Calculated properties

According to RPBE, monoclinic Dy2O3 (C2/m) (compare: structure) (remark: 4f levels left out) has a volume in RPBE of 14.40 Å³ per atom and a formation energy in RPBE of -3.342 eV per atom. When Dy2O3 (Ia-3) is measured, the volume is 15.01 Å³/atom (diffraction) and the formation enthalpy is -445.2 kcal/mol (298 K). At the HSE06 level, InVMoO7 (R3m) shows a theoretical band gap of 4.7 eV. At the r²SCAN level, Ca4Ag4Al (I4/mmm) shows a net magnetic moment of 0.0 μB per atom. At the r²SCAN level, Cu2HfTe3 (C2/m) shows a net magnetic moment of 0.0 μB per atom. At the PBE+U level, Fe2Mo3O12 (ferric molybdate) (Pm) shows a formation energy of -1.9 eV per atom. Measurements on Fe2Mo3O12 (P21/c) find a formation enthalpy of -702 kcal/mol (298 K). According to GGA-PBE, Cs6Pd2Pt (Cmcm) has a density of 5.18 g/cm³, an energy above competing phases of 85 meV/atom and a cohesive energy of 1.85 eV/atom. According to r²SCAN, BaGaSn (P63/mmc) has a formation energy of -0.7 eV per atom. At the r2SCAN+rVV10 level, Cu5O2(SeO3)2Cl2 (P-1) shows a volume of 14 Å³ per atom. In experiments on Cu5O2(SeO3)2Cl2 (P21/c), the volume is 13.49 Å³/atom (diffraction). According to HSE06, CsRbO (R3m) has a theoretical band gap of 2.2 eV. According to r2SCAN+rVV10, K2Mg2AsP (P4/nmm) has a net magnetic moment of 0.0 μB per atom. At the r²SCAN level, CaBe2Ge2-type LaNi2As2 shows a bulk modulus of 124 GPa. According to r2SCAN+rVV10, TlSbTeSe (R3m) has a net magnetic moment of 0.0 μB per atom. At the GGA-PBE level, Mg2MnH7 (C2/c) shows a volume of 7 Å³ per atom. At the r2SCAN+rVV10 level, MnTaTe4 (P-3m1) shows a formation energy of -0.4 eV per atom. At the r2SCAN+rVV10 level, RbLiS (P4/nmm) shows a density of 2.99 g/cm³, an energy above competing phases of -43 meV/atom and a cohesive energy of 3.25 eV/atom. At the vdW-DF3-opt2 level, Na2CuAlP2 (Ibam) shows a formation energy of -0.5 eV per atom. According to r2SCAN+rVV10, HgW2Cl6 (Fm-3m) has a volume of 25 Å³ per atom. At the r2SCAN+D4 level, GeAs (germanium arsenide) (C2) shows a volume of 23 Å³ per atom. At the r²SCAN level, Co4Pt (P-3m1) shows a formation energy of 0.0 eV per atom. At the r2SCAN+rVV10 level, Tl3Ag2CuTe3 (P-62m) shows a density of 8.12 g/cm³, a cohesive energy of 2.97 eV/atom and a states at Fermi level of 0.055 per eV per atom. At the r2SCANh level, Y(IO3)2Cl (R-3m) shows a formation energy of -1.2 eV per atom. At the r2SCAN+rVV10 level, TaNbO4Cl2 (P21/m) shows a shear modulus of 35 GPa and a Young's modulus of 88 GPa. According to HSE06, PtSe2 (platinum diselenide) (P-3m1) has a theoretical band gap of 0.8 eV. Experiment gives PtSe2 (1T, P-3m1) a band gap of 0.62 eV (film, bilayer, scanning tunneling spectroscopy). At the HSE06 level, BiScSe3 (C2/m) shows a theoretical least direct gap of 1.86 eV. At the r2SCAN+rVV10 level, KNi6N2 (Fd-3m) shows a density of 5.94 g/cm³, an energy above competing phases of 207 meV/atom, a cohesive energy of 4.32 eV/atom and a states at Fermi level of 0.21 per eV per atom. At the r²SCAN level, Lu2IrIn8 (P4/mmm) (no spin) shows a volume of 23 Å³ per atom. According to GGA-PBE, CsMgP (P63/mmc) has a density of 3.16 g/cm³, an energy above competing phases of 150 meV/atom and a cohesive energy of 2.39 eV/atom. According to r²SCAN, perovskite KCoF3 (Pm-3m) has a net magnetic moment of 0.0 μB per atom. According to GGA-PBE, NbON (niobium oxynitride) (Pmmn) has a theoretical least direct gap of 1.12 eV. In experiments on NbON (P21/c), the band gap is 2.1 eV (film). At the r²SCAN level, Y2ScGe2 (P4/mbm) shows a density of 5.33 g/cm³, an energy above competing phases of 36 meV/atom, a cohesive energy of 4.93 eV/atom and a states at Fermi level of 0.61 per eV per atom. At the r²SCAN level, LiMg3Mn2Te6 (P1) shows a volume of 32 Å³ per atom. According to r²SCAN, LiSi (I41/amd) has a formation energy of -0.1 eV per atom. In the lab, LiSi (I41/a) shows a formation enthalpy of -0.1897 eV/atom (powder, 298 K).